Within LDA, trigonal TiS₂ (P-3m1) (remark: without LO-TO splitting) is found to have a highest-frequency Γ mode without LO–TO splitting of 393 cm⁻¹.

As measured, unstrained AlAs (zinc blende, F-43m) has a highest zone-centre phonon of 363 cm⁻¹ (Raman). Within GFN1-xTB (tight binding), wurtzite AlAs (uniaxial ε_[1-100] = +1.5%, ε_⊥ = 0) (remark: without LO-TO splitting) is found to have a highest-frequency Γ mode without LO–TO splitting of 337 cm⁻¹.

HfWVC3 (P-3m1) was studied in MACE-MPA-0 (machine-learned potential) (remark: without LO-TO splitting), where its highest-frequency Γ mode without LO–TO splitting equals 641 cm⁻¹.

Within RPBE, SnSiO4 (Cmmm) (+2.4% biaxial strain in the (010) plane, other dimensions held) (remark: without LO-TO splitting) is found to have a highest-frequency Γ mode without LO–TO splitting of 739 cm⁻¹.

Experimentally, MnF2 (P42/mnm) has a highest zone-centre phonon of 476 cm⁻¹ (polarized Raman scattering at room temperature). rutile MnF₂ was studied in PBEsol (remark: without LO-TO splitting), where its highest-frequency Γ mode without LO–TO splitting equals 457 cm⁻¹.

cadmoselite (CdSe) (biaxially strained by +1.6% in the (11-20) plane) was studied in PBE+D3(BJ) (remark: without LO-TO splitting), where its highest-frequency Γ mode without LO–TO splitting equals 180 cm⁻¹.

Within PBEsol, cubic WS₃ (Pm-3m) (biaxially strained by +1.5% in the (001) plane) (remark: without LO-TO splitting) is found to have a highest-frequency Γ mode without LO–TO splitting of 384 cm⁻¹.

Within PET-OMat-S (machine-learned potential), rhombohedral AlGa₂In₂N₅ (R3m) (remark: without LO-TO splitting) is found to have a highest-frequency Γ mode without LO–TO splitting of 730 cm⁻¹.